DFT results

* AlB2-type TiB2 (space group P6/mmm): r²SCAN-L density of states within about 0.2 eV of the Fermi energy 0.140 states/eV per atom
* NiPtCuAl (space group No. 47): AM05 density of states within about 0.2 eV of the Fermi energy 0.273 states/eV per atom
* Cs4GaBr5 (space group No. 79): DFT (r2SCAN) (remark: doubtful) average electron effective mass 0.86 m0
* CrAl2ScN (space group P4/mmm), on the lattice of CrFe2ScN: DFT (PBEsol) nearest-neighbor distance averaged over all atoms 2.056 Å, average Al-site bond length (2 nearest neighbors) 1.895 Å
* MgZr2C (space group No. 160): MACE-MPA-0 (machine-learned potential) lowest zone-centre optic mode frequency (negative when imaginary) 73.94 cm-1
* Mg4Mn4SiGe3 (space group I4mm): DFT (PBEsol) V/N 15.6 Å³/atom
* Ca2SnGeS4 (space group No. 10), at the lattice parameters of Ca2SnGeSe4: hybrid DFT (HSE06) (remark: without LO-TO splitting) highest-frequency Γ mode without LO–TO splitting 235 cm-1
* Sr3CaCl4Br4 (space group Cm): DFT (r2SCAN) average high-frequency dielectric constant 2.859, directionally averaged long-wavelength refractive index 1.691
* WMoRh2 (space group Pmm2): DFT (PBEsol) V/N 14.3 Å³/atom
* La2NiZn (space group No. 38): DFT (PBEsol) a-axis length 4.459 Å, lattice constant b 3.896 Å, lattice parameter c 11.09 Å, mass per unit volume 6.930 g/cm3, nearest-neighbor distance averaged over all atoms 2.754 Å, shortest Ni–X distance (X in the first shell) 2.578 Å
* NbRh (space group Pm-3m): DFT-LDA V/N 15.4 Å³/atom; vs experiment: NbRh (P4/mmm): volume 15.38 Å³/atom (diffraction)
* ordered Ga0.875Al0.125N (space group No. 156): PET-OMat-S (machine-learned potential) V/N 11.6 Å³/atom
* Pb4SSe2Te (space group No. 160), (11-20)-plane biaxial strain: +3%, cell clamped out of plane: r²SCANh calculated lowest direct band-gap energy E_dir 1.425 eV, energy relative to the unstrained structure 12.26 meV atom⁻¹, direction-averaged in-plane stress σ_ip (positive for tension) 2.028 GPa
* Rb2SrOsO6 (space group No. 225): vdW-DF3-opt2 calculated lowest direct band-gap energy E_dir 1.056 eV
* InB2N2P (space group No. 119): mBJ hole effective mass (harmonic mean over directions) 0.427 m0
* Mo2AuC (space group No. 194): hybrid DFT (HSE06) density of states within about 0.2 eV of the Fermi energy 0.451 states/eV per atom
* Pb2Ge3S2Se3 (space group No. 160), under an applied pressure of 0.5 GPa: PET-OMat-S (machine-learned potential) (remark: without LO-TO splitting) highest-frequency Γ mode without LO–TO splitting 236 cm-1
* ZrTaPt (space group P4/nmm): DFT (r2SCAN) V/N 19.0 Å³/atom
* Sc2HfInC (space group No. 123), +0.5% [110] uniaxial strain: r²SCAN+rVV10 density of states within about 0.2 eV of the Fermi energy 0.392 states/eV per atom
* InGaBP3 (space group P63mc), -3% biaxial strain in the (0001) plane, other dimensions held: PET-OMAD-S (machine-learned potential) energy relative to the unstrained structure 20.62 meV atom⁻¹, direction-averaged in-plane stress σ_ip (positive for tension) -6.264 GPa
* MoPt2 (space group No. 71), -1.6% (100) biaxial strain: OFR2 V/N 14.7 Å³/atom; vs experiment: unstrained MoPt2 (Immm): volume 15.06 Å³/atom (diffraction)
* HfZrAuCu (space group No. 35): BEEF-vdW V/N 18.9 Å³/atom
* Cs2Cd2OSe2 (space group C2/m): MACE-MPA-0 (machine-learned potential) B_0 18 GPa
* LiBa2NbO6 (space group No. 225): DFT (r2SCAN) (remark: doubtful: a missing or small moment may come from starting with too little spin, or none) λ 0.907, electron mean free path at 300 K 0.743 nm